Calculated properties

At the r²SCAN+U level, SrCaFe<sub>4</sub>O<sub>7</sub> [Cc] shows an E<sub>f</sub> of -2.10 eV atom⁻¹.

At the DFT (r2SCAN) level, Y<sub>4</sub>CoTe [R3m] shows a crystal density of 5.54 g/cm³, a decomposition energy (negative if stable) of 83 meV per atom, an energy of cohesion of 4.41 eV atom⁻¹ and a density of states at the Fermi level of 0.57 per eV per atom.

At the DFT (r2SCAN) level, the (110) ZnBeGe<sub>2</sub>N<sub>4</sub> surface [I-42m] (remark: may be polar) shows a surface energy per unit area of 2.56 J m⁻².

According to DFT (r2SCAN), CeCrB4 [Pbam] has a largest atomic magnetic moment of 1.61 Bohr magnetons, a μ_0M_s of 0.00 T, a Fermi-level spin polarization magnitude of 0.00 % and an energy of the lowest non-ferromagnetic order relative to the ferromagnetic state of -20 meV per magnetic atom.

At the DFT (r2SCAN) level, AgGa<sub>3</sub>As<sub>2</sub>Se<sub>2</sub> [P-4m2] shows an elastic shear modulus of 28 GPa and an E of 74 GPa.

At the r²SCAN+rVV10 level, Sb<sub>4</sub>Te<sub>3</sub> [R-3m] shows a crystal density of 6.41 g/cm³, a decomposition energy (negative if stable) of 2 meV per atom, an energy of cohesion of 2.76 eV atom⁻¹ and a density of states at the Fermi level of 0.04 per eV per atom.

According to r²SCANh, Mn5O8 [C2/m] has a volume of 10.3 Å3/atom. Measurements on it find a volume of 10.42 Å³/atom (diffraction).

At the r²SCAN+U level, SrCu3Mn4O12 [Im-3] shows a B<sub>0</sub> of 213 GPa.

At the DFT (r2SCAN) level, the (310) surface of W3O8 [Cmmm] shows a surface energy per unit area of 0.75 J m⁻².

At the r²SCAN+DMFT at 600 K with a fixed double counting level, Ho<sub>2</sub>Ru<sub>3</sub>Ge<sub>5</sub> [Ibam] (remark: 4f levels left out) shows a share of the density of states projected onto magnetic ions at the poorer gap edge in dynamical mean-field theory (0 if there is no gap or a wide band sets it) of 0.00 %.

According to r²SCAN+rVV10, CaAs<sub>2</sub>P [P-1] has a volume of 22.0 Å3/atom.

According to r²SCANh, LiSiBO<sub>4</sub> [I-4] has a calculated VBM–CBM gap of 8.39 eV.